GFN1-xTB (tight binding) gives orthorhombic ordered W₀.₇₅Mo₀.₂₅Se₂ in Pmm2, No. 25 (under uniaxial strain of -3% in the [010] direction) a cell volume per atom of 18.6 A^3/atom.
PW91 predicts that Zr2GeSiO8 in I-4 (+2.4% uniaxial strain along [110], other dimensions held) has a strain energy Es of 7.051 meV per atom and a tension-positive uniaxial stress of 8.748 GPa.
r²SCAN predicts that PdPtGeSi in Pm (on the lattice of CoPtGeSi) has a DOS within ~0.2 eV of EF of 0.212 states/eV per atom.
GGA-PBE predicts that monoclinic Ag₅Ti₂F₁₃ in C2/m, No. 12 (+0.5% (001) biaxial strain) (remark: doubtful) has a hole conductivity effective mass (directional harmonic mean) of 4.771 m_e.
GGA-PBEsol gives YTiSi in P4/nmm a magnetic moment of 0.00 μB/atom.
DFT-LDA predicts that orthorhombic InAgO in Cmme, No. 67 has a cell volume per atom of 17.1 A^3/atom.
GGA-PBEsol gives rock-salt magnesium monosulfide (under uniaxial strain of -1% in the [001] direction) a total (electronic + ionic) dielectric constant of 14.4. In the lab, unstrained MgS (rock salt, Fm-3m) shows a static permittivity of 11.
GGA-PBE gives trigonal GaAl₂N₃ in P3m1, No. 156 (+1% (0001) biaxial strain) a cell volume per atom of 11.2 A^3/atom.
PET-OMat-S (machine-learned potential) gives ScVAs2 in R-3m (+1.6% biaxial strain in the (0001) plane) a cell volume per atom of 18.4 A^3/atom.
GGA-PBEsol predicts that HT-lithium cobaltate (remark: doubtful) has a total (electronic + ionic) dielectric constant of 16.2.
MACE-MPA-0 (machine-learned potential) gives rhombohedral ordered Ta₀.₂₅Nb₀.₇₅P in R3̄m, No. 166 a bulk modulus K of 155 GPa.
HSE gives antifluorite dimagnesium germanide in Fm3̄m, No. 225 a calculated smallest direct gap of 1.741 eV. In the lab, it shows a smallest direct gap of 1.64 eV (antifluorite, E0 transition at k = 0, tentative assignment, electroreflectance).
GGA-PBE gives orthorhombic manganese disulphide in Pnnm, No. 58 (+3% (001) biaxial strain) a largest on-site spin moment of 1.472 μB, a strain energy Es of 20.89 meV per atom and an average in-plane stress (σxx + σyy)/2 (tensile > 0) of 7.377 GPa. In experiments on unstrained MnS2 (Pa-3), the ordered moment is 5 μB (for Mn, 4.2 K).
PBEsol+U predicts that rhombohedral barium titanium oxide (remark: doubtful) has a cell volume per atom of 12.8 A^3/atom. In experiments on it, the volume is 12.85 Å³/atom (diffraction).
r2SCAN+rVV10 predicts that monoclinic ZrMoS₄ in P2/m, No. 10 has a magnetic moment of 0.28 μB/atom.
B3LYP predicts that cubic ordered Cd₀.₇₅Zn₀.₂₅Se in P4̄3m, No. 215 (with the lattice vectors of Cd₃ZnS₄) has a calculated smallest direct gap of 2.258 eV.